Computed values

MACE-MPA-0+D3(BJ) (machine-learned potential) predicts that a neutral vacant aluminum site in AlInMgO4 [R3m, rhombohedral] (vs. pure elements, 28 atoms/cell) has a defect formation energy of 11.32 eV.
PBEsol gives WMoRu6 [P-6m2] a lattice constant a of 5.439 Å and a lattice constant c of 4.318 Å.
rigid-ion Morse (force field) predicts that TiZrZn2O6 [C2/m, monoclinic] has a shear modulus (Hill average) of 81.94 GPa, a Young's modulus (Hill average) of 209.9 GPa and a highest zone-centre vibration of the computed cell of 860.4 cm⁻¹.
PBE gives Nb2CN [P3m1, trigonal] a volume of 13.7 Å³/atom.
LDA gives TaK3O8 [I-42m, tetragonal] a calculated widest gap near the Fermi level of 3.055 eV and a calculated gap between filled and empty levels of 3.055 eV.
PBE+D3(BJ) gives a 2D slab of Sn3S2Se4 [C2/m, monoclinic] (thickness 1 layer) a calculated band gap of 0.81 eV.
PBE predicts that a neutral vacant nickel site in hexagonal NiTe ((0001)-oriented, in-plane biaxial strain of +0.5%, supercell size 32 atoms) has a density of states within about 0.4 eV of the Fermi level of 0.644 states/eV per atom.
PBEsol predicts that an arsenic dopant on a selenium site (next to 3 Cd and 1 Mg) in ZnCd2MgSe4 [R3m, rhombohedral] (doped with 6.25% arsenic) has a lattice constant a of 4.174 Å, a lattice constant c of 41.61 Å, a mean distance from the doped site to its 4 nearest neighbours of 2.582 Å and a change in volume per atom of -0.147 %.
PBE+D3 predicts that the (001) surface of Na3PS4 [I-43m] (17.3 Å film) (remark: doubtful: it includes the strain energy of another functional's geometry) has a surface energy of 0.51 J/m2.
PET-OMAD-S (machine-learned potential) gives SrI2 [Pnma, orthorhombic] a volume of 41.3 Å³/atom. When it is measured, the volume is 42.38 Å³/atom (diffraction).
r2SCAN gives TaSiAs [P4/nmm] a lattice constant a of 3.501 Å and a lattice constant c of 7.876 Å. Measurements on it find a = 3.499, c = 7.857 Å (diffraction).
rev-vdW-DF2 predicts that a 2D slab of GeSb2Se4 [R3m, rhombohedral] (layer count 2) (remark: doubtful) has a work function of 4.65 eV.